Sn2Cd4Se3Te3 (space group Cm) / PBEsol / atomic volume 25.9 Å³/atom
tetragonal CdSnO2 (space group P4/nmm) / PET-OMat-S (machine-learned potential) / atomic volume 20.8 Å³/atom
monoclinic ordered Si0.5Ge2.5Sb4 (space group Pm) / LDA / atomic volume 29.3 Å³/atom
monoclinic Pt3S2Se4 (space group C2/m) / PBE+D3(BJ) / atomic volume 19.2 Å³/atom
CuO (space group P42/mmc), -3% biaxial strain in the (001) plane / PBE / atomic volume 10.8 Å³/atom [measured: unstrained CuO (C2/c): volume = 10.11 Å³/atom (diffraction)]
rhombohedral PbSnPAs (space group R3m) / LDA / atomic volume 28.3 Å³/atom
hexagonal TaMoS4 (space group P-6m2), at a pressure of 6 GPa / PBE+D3(BJ) / atomic volume 16.6 Å³/atom
rhombohedral SrGeCO (space group R3m) / PBE / atomic volume 19.4 Å³/atom
orthorhombic EuLa2Ni3Zn (space group Cmcm) / PBE+U / atomic volume 21.4 Å³/atom
orthorhombic Ba2TiSnO6 (space group Pmm2) / PBE / atomic volume 14.0 Å³/atom
monoclinic Sr2RuSnO6 (space group C2/m) / LDA / atomic volume 12.5 Å³/atom
trigonal LaGdO2S (space group P3m1), under uniaxial strain of -1.5% in the [11-20] direction / PBE / atomic volume 18.5 Å³/atom
rhombohedral Rb2PbSeSO6 (space group R-3m) / r2SCAN / atomic volume 18.3 Å³/atom
monoclinic GdGa3O6 (space group Cm) / MACE-MPA-0+D3(BJ) (machine-learned potential) / atomic volume 12.3 Å³/atom
tetragonal Li4SrSe2Br2 (space group P4/mmm) / PBE / atomic volume 26.1 Å³/atom
cubic lead titanate (space group Pm-3m) / PBEsol / atomic volume 12.0 Å³/atom [measured: PbTiO3 (P4mm): volume = 12.63 Å³/atom (diffraction)]
bct tin (space group I4/mmm), (110) biaxial strain, ε = +1.2% / r2SCAN / atomic volume 27.5 Å³/atom [measured: unstrained Sn (I4/mmm): volume = 29.51 Å³/atom (diffraction)]
SiGe (space group P3m1), at 4 GPa / GFN1-xTB (tight binding) / atomic volume 22.0 Å³/atom
rhombohedral VNb3N4 (space group R-3m), at a pressure of 8 GPa / r2SCAN / atomic volume 10.0 Å³/atom
NiAs-type molybdenum mononitride / PBE / atomic volume 10.0 Å³/atom [measured: MoN (P63mc): volume = 10.01 Å³/atom (diffraction)]
half-Heusler TiCoSb (space group F-43m), +1.2% uniaxial strain along [110] / PET-MAD-S 1.6+D3(BJ) (machine-learned potential) / atomic volume 16.4 Å³/atom
rhombohedral NaYAsBr (space group R3m) / PET-OMAD-S (machine-learned potential) / atomic volume 26.5 Å³/atom
YLuAl2O6 (space group P-3m1), -0.8% biaxial strain in the (0001) plane / PBE / atomic volume 11.6 Å³/atom
rhombohedral ordered CdSe0.5Te0.5 (space group R3m) / PBEsol / atomic volume 30.9 Å³/atom
orthorhombic barium titanate / SevenNet-0+D3(BJ) (machine-learned potential) / atomic volume 13.1 Å³/atom [measured: volume = 12.85 Å³/atom (diffraction)]
hexagonal WMoS2Se2 (space group P-6m2), at a pressure of 8 GPa / optB88-vdW / atomic volume 17.8 Å³/atom
tetragonal Cs2Ge2Cl3I3 (space group P-4m2) / PET-OMAD-S (machine-learned potential) / atomic volume 34.5 Å³/atom
Ca2Zn3Se2Te3 (space group R3m) / PET-OMAD-S (machine-learned potential) / atomic volume 30.3 Å³/atom
Pt5SSe5Te4 (space group P3m1) / PBE+D3(BJ) / atomic volume 21.1 Å³/atom
cubic Mg4Co7As6 (space group Im-3m) / PBE / atomic volume 13.8 Å³/atom
vacancy-ordered double perovskite cesium hexachlorostannate / PBE / atomic volume 33.5 Å³/atom [measured: volume = 30.78 Å³/atom (diffraction)]
monoclinic Hf3Zr3C2N2 (space group Pm), (010) biaxial strain, ε = +1.6% / LDA / atomic volume 14.4 Å³/atom